HSE06 hybrid DFT predicts that ordered YP₀.₇₅Sb₀.₂₅ (space group Cmmm, No. 65) has a formation enthalpy of -1.7 eV per atom.
SCAN+rVV10 predicts that FrRbK₂OBr₂ (space group I4mm, No. 107) (remark: doubtful) has a hole effective mass (harmonic mean over directions) of 1.735 m_0.
r2SCAN meta-GGA gives BeCd₃Se₂Te₂ (space group Fmm2, No. 42) a volume of 28 Å³ per atom.
r2SCAN meta-GGA gives AuLiCuPSe₄ (space group I-4, No. 82) a volume of 22 Å³ per atom.
HISS predicts that NiCu3In2 (space group P-3m1) has an average DOS within approximately ±0.2 eV of the Fermi level of 0.239 states/eV per atom.
PBEsol+SOC gives MoCu₂Ni (space group P4/mmm, No. 123) (at the lattice parameters of MoRu₂Ni) an average DOS within approximately ±0.2 eV of the Fermi level of 1.147 states/eV per atom, a maximum spin magnetic moment on a single atom of 1.196 Bohr magnetons and a largest orbital moment magnitude on any atom of 0.063 Bohr magnetons.
DFT (PBEsol) predicts that KLiZnSe2 (space group I-4m2) has a static dielectric constant κ of 11.
DFT-LDA predicts that antiferrodistortive SrTiO₃ has a volume of 12 Å³ per atom. Experiment gives it a volume of 11.84 Å³/atom (diffraction).
N12 gives CsNaPdH₂ (space group R3m, No. 160) a hole effective mass (harmonic mean over directions) of 2.107 m_0.
r2SCAN meta-GGA predicts that Ti₂WIn (space group P4/mmm, No. 123) has a volume of 17 Å³ per atom.
PBEsol+SOC predicts that MgTiAuZn (space group F-43m, No. 216) (remark: without LO-TO splitting) has a highest Γ-point phonon frequency of 273 cm^-1.
vdW-DF-cx predicts that PtCu₅ (space group P2/m, No. 10) has an average DOS within approximately ±0.4 eV of the Fermi level of 0.322 states/eV per atom.
DFT (PBEsol) predicts that RbAuS (space group Cmcm, No. 63) (at the lattice parameters of CsAuS) has a calculated min. direct gap of 1.992 eV.
r2SCAN meta-GGA predicts that RaAuSeF (space group P4/nmm, No. 129) (ε_biax = -1.5% in the (110) plane) (remark: without LO-TO splitting) has a highest Γ-point phonon frequency of 248 cm^-1.
vdW-DF-cx predicts that CsBrF₂ (space group R-3m, No. 166) has an elastic stiffness c13 of 13.55 GPa, an elastic stiffness c33 of 45.69 GPa, an elastic stiffness c44 of 12.96 GPa, a Poisson's ratio (Hill) of 0.263, a polycrystalline P-wave velocity of 2.796 km s⁻¹ and an isotropic aggregate VS of 1.586 km s⁻¹.
DFT (PBEsol) predicts that BaSr2Cu (space group P4mm) has a formation enthalpy of 0.1 eV per atom.
PET-OMAD-S (machine-learned potential) gives Ru₄AlSn₃ (space group Im-3m, No. 229) a bulk modulus of 189 GPa.
DFT (PBEsol) predicts that ZnIn2SnAs4 (space group I-42m) (on the lattice of ZnIn2SnP4) has a calculated min. direct gap of 0.213 eV.
PET-OMAD-S (machine-learned potential) gives Ca4Au4As3P (space group Fmm2) a G_VRH of 30.03 GPa, a modulus of elasticity (Hill average) of 78.67 GPa, a frequency of the highest optical mode at Γ in the computed cell of 320.3 cm^-1, a mixing enthalpy with respect to P-6m2 CaAuAs and P-6m2 CaAuP of 0.074 meV atom⁻¹, a Poisson's ratio (Hill) of 0.310 and a polycrystalline P-wave velocity of 3.770 km s⁻¹.
SevenNet-l3i5 (machine-learned potential) gives marcasite IrN₂ a lowest zone-center optical phonon frequency (negative if imaginary) of 111.2 cm^-1.
r2SCAN+SOC gives CaNi3ZnAl (space group P2/m) an average DOS within approximately ±0.2 eV of the Fermi level of 0.540 states/eV per atom.
HSE06 hybrid DFT gives La₃YSc₄S₁₂ (space group Pm, No. 6) a calculated min. direct gap of 2.798 eV.
PET-OMAD-S (machine-learned potential) gives CuInGa₄Te₈ (space group P-42m, No. 111) a volume of 30 Å³ per atom.
MACE-MPA-0 (machine-learned potential) predicts that Sc₄TiN₄ (space group I4/m, No. 87) (remark: without LO-TO splitting) has a highest Γ-point phonon frequency of 565 cm^-1.